Simulation summary

## SnMnSr (P4/nmm, no. 129), at p = 2 GPa
DFT (r2SCAN) results
mean atomic volume: 26.9 Å³/atom
expt.: SnMnSr (P4/nmm) at ambient pressure: volume = 28.01 Å³/atom (diffraction)

## titanite-type CaGe2O5 (C2/c, no. 15), +1.2% (100) biaxial strain
DFT (PBEsol) results
mean atomic volume: 11.6 Å³/atom
expt.: unstrained CaGe2O5 (P1): volume = 11.28 Å³/atom (diffraction)

## PdNb5TiTa (Immm, no. 71), -2.4% [100] uniaxial strain
PET-MAD-S 1.6 (machine-learned potential) results
mean atomic volume: 17.4 Å³/atom

## RuTeCl (C2/m, no. 12)
r2SCAN+rVV10 results
mean atomic volume: 22.1 Å³/atom

## Pb8Cd2Se3STe6 (Pm, no. 6)
DFT (PBEsol) results
remark: doubtful: the cells may differ in a second way, such as a distortion that only some of them made, so their differences needn't come from the stated change
mean atomic volume: 32.5 Å³/atom

## TaZnTl2 (P4/mmm)
DFT (PBEsol) results
mean atomic volume: 19.5 Å³/atom

## Co2Ni (Fd-3m, no. 227)
MACE-MPA-0 (machine-learned potential) results
mean atomic volume: 11.6 Å³/atom

## Sc4PbBaO8 (F-43m, no. 216)
DFT (PBEsol) results
mean atomic volume: 14.5 Å³/atom